{"compound": "germanium(II) sulfide", "space_group": "R3m", "system": "neutral S vacancy (VS), 32-site supercell", "experimental value": "undoped GeS (Pnma): band gap 1.59 eV (single crystal, room-temperature absorption)", "method": "RPBE", "theoretical widest DOS gap near the Fermi level E_F [eV]": 0.350, "theoretical HOMO-LUMO gap [eV]": 0.350}